Simulation summary

crystal  space group  system  functional  volume [Å^3/atom]  experiment
Cs2MgPbP2  P-4m2  -  DFT-r2SCAN  33  -
FePtPd14  Amm2  -  EAM (force field)  15  -
Ti4MoC2N3  R3m  -  DFT-PBEsol  10  -
Gd2S3-type yttrium oxide  -  at 2.5 GPa  DFT-r2SCAN  13  Y2O3 (Ia-3) at ambient pressure: volume = 14.81 Å³/atom (diffraction)